First-principles data

Calculations on Ba substituting for La in LaRh3Ga2 [P6/mmm] (1 in 6) with r2SCAN+SOC yield a mean density of states in a window of roughly ±0.4 eV centred on EF of 0.478 states/eV per atom.
Calculations on rhombohedral Sr2SeBr2 [R-3m, no. 166] with r2SCAN yield an electron effective mass of 0.71 m₀.
With HSE06, we obtain for a neutral I-on-Pb antisite in orthorhombic CsPbI3 (caesium lead triiodide) [Cmcm, no. 63] (periodic cell with 30 atoms) (remark: doubtful: a missing or small moment may come from starting with too little spin, or none) a calculated largest spacing between adjacent energy levels near the Fermi level of 1.580 eV and a calculated HOMO-LUMO energy gap ΔEHL of 0.000 eV.
Calculations on the rhombohedral ordered In0.5Ga0.5F3(11-20) surface [R-3, no. 148] (7.8 Å slab) with PBEsol yield a VBM depth below vacuum of 9.7 eV.
With optPBE-vdW, we obtain for the hexagonal MgCu3Zn2(10-10) surface [P6_3/mmc, no. 194] (3.6 Å slab) (remark: doubtful) a mean density of states in a window of roughly ±0.2 eV centred on EF of 0.317 states/eV per atom.
With SCAN+rVV10, we obtain for the neutral Zn vacancy (site 3 of 4) in monoclinic ordered Mg0.5Zn0.5S0.875Se0.125 [Pm, no. 6] (32-atom cell, μi = μi(pure element)) (remark: doubtful: it includes the strain energy of another functional's geometry) an E_form of 4.4 eV.
With PBEsol, we obtain for the (11-20) surface of InGa3PAs3 [R3m] (8.1 Å film) a calculated Eg (direct) of 1.255 eV.
Calculations on trigonal Ru5Co3 [P3m1, no. 156] with HSE06 (remark: doubtful: it includes the strain energy of another functional's geometry) yield a ΔEf of 0.1 eV/atom.
With PBEsol, we obtain for a Hf-for-Cu substitution in stannite-type copper zinc tin sulphide (site fraction 1/10) a calculated HOMO-LUMO energy gap ΔEHL of 0.000 eV.
With r2SCAN, we obtain for the neutral Cl vacancy (site 2 of 2) in tetragonal Cs2IrFCl5 [I4mm, no. 107] (periodic cell with 36 atoms) (remark: doubtful: the cells may differ in a second way, such as a distortion that only some of them made, so their differences needn't come from the stated change) a mean density of states in a window of roughly ±0.4 eV centred on EF of 0.343 states/eV per atom and a spin polarization near EF of -63.08 %.
Calculations on the fergusonite gadolinium orthotantalate(110) surface [C2/c, no. 15] (9.6 Å slab) with HSE06 yield a conduction band minimum below the vacuum level of 1.1 eV.
With PET-OMat-S (machine-learned potential), we obtain for the tetragonal In4GaNAs4(100) surface [I-4, no. 82] (9.1 Å slab) a surface energy γ of 0.7 J/m².
Measurements on bulk PuPd3 (Pm-3m) find a band gap of 0 eV (a metal, no gap). Calculations on the Cu3Au-type PuPd3(111) surface (4.7 Å slab) with PBEsol yield a calculated electronic band gap of 0.0 eV.
Calculations on orthorhombic Ni3PtS4 [Fmmm, no. 69] with TASK yield a mean density of states in a window of roughly ±0.4 eV centred on EF of 0.349 states/eV per atom.
With PBEsol, we obtain for the orthorhombic ordered Mg0.4Cd0.6S0.6Se0.4(100) surface [Imm2, no. 44] (8.3 Å slab) a VBM depth below vacuum of 5.9 eV.
Calculations on a Ti-for-Sc substitution (next to 6 C) in rhombohedral ScAl2CNO [R-3m, no. 166] (site fraction 1/6) with r2SCAN (remark: doubtful) yield a net μ_spin per cell of 0.349 Bohr magnetons and a maximum site-projected spin moment of 0.143 Bohr magnetons.
With PBEsol, we obtain for the orthorhombic YCoAl2(001) surface [Cmcm, no. 63] (7.0 Å slab) a surface energy γ of 1.7 J/m².
Calculations on tetragonal ScNiAlN [P4/nmm, no. 129] with MS-B86bl (remark: doubtful: it includes the strain energy of another functional's geometry) yield a ΔEf of -0.9 eV/atom.
Calculations on orthorhombic Sn2Pb3STe4 [Imm2, no. 44] with HSE06 yield a strong-absorption onset (α = 10 μm⁻¹) of 1.314 eV, a reflectance R at λ = 589 nm of 61.13 %, a real refractive index (589 nm) of 5.481, an optical constant k at λ = 589 nm of 3.795, a real refractive index (193 nm) of 1.316 and an optical constant k at λ = 193 nm of 1.658.
Calculations on the monoclinic CoCu2Al4(110) surface [C2/m, no. 12] (7.9 Å slab) with rev-vdW-DF2 (remark: doubtful: it includes the strain energy of another functional's geometry) yield a surface energy γ of 1.3 J/m².
Calculations on Cs3Ag3P2 [R-3m] with PET-OMat-S+D3(BJ) (machine-learned potential) yield a polycrystalline shear modulus in the Voigt-Reuss-Hill approximation of 5.54 GPa, a modulus of elasticity (Hill average) of 15.22 GPa, an elastic stiffness constant C11 of 29.48 GPa, an elastic stiffness constant C12 of 8.79 GPa, an elastic stiffness constant C13 of 18.19 GPa and an elastic stiffness constant C33 of 43.39 GPa.
With vdW-DF2, we obtain for tetragonal TiW2Mn [P4/nmm, no. 129] a ΔEf of -0.1 eV/atom.
Calculations on the tetragonal Sr2IrNiO6(100) surface [I4/m, no. 87] (5.5 Å slab) with MACE-MPA-0 (machine-learned potential) yield a surface energy γ of 1.1 J/m².
With PET-MAD-S 1.6 (machine-learned potential), we obtain for a Ba-for-La substitution in orthorhombic CaLaPdCu [Amm2, no. 38] (site fraction 1/6) an energy of substitution of 0.6 eV.
With LDA, we obtain for the tetragonal YCo2Ge2(100) surface [P4/nmm, no. 129] (6.0 Å slab) a work function of 4.3 eV.
Calculations on tetragonal TiIrRhIn [I-4m2, no. 119] with LDA (VWN) yield a mean density of states in a window of roughly ±0.4 eV centred on EF of 0.385 states/eV per atom.
With HSE06, we obtain for the neutral Ca vacancy in tetragonal Ca2TiPt3Si4 [P-4m2, no. 115] (30-atom cell, μi = μi(pure element)) (remark: doubtful: it includes the strain energy of another functional's geometry) an E_form of 4.0 eV.
Calculations on an I-for-Te substitution (site 2 of 2) in trigonal ordered WSSe0.5Te0.5 [P3m1, no. 156] (site fraction 1/6) with r2SCAN+rVV10 yield a calculated HOMO-LUMO energy gap ΔEHL of 0.000 eV.
Calculations on the tetragonal BaMnRuP2(100) surface [I-4m2, no. 119] (7.8 Å slab) with WC yield a work function of 3.5 eV.
With PBEsol, we obtain for rhombohedral PtAuBi2 [R-3m, no. 166] a mean density of states in a window of roughly ±0.4 eV centred on EF of 0.416 states/eV per atom.
With HSE06, we obtain for a slab model of the (100) surface of Y2Pd2In (thickness ~8 Å, Pt replacing the outermost Pd atoms) a work function of 3.1 eV.
With GAM, we obtain for a 2D sheet of AsP a VBM depth below vacuum of 5.8 eV.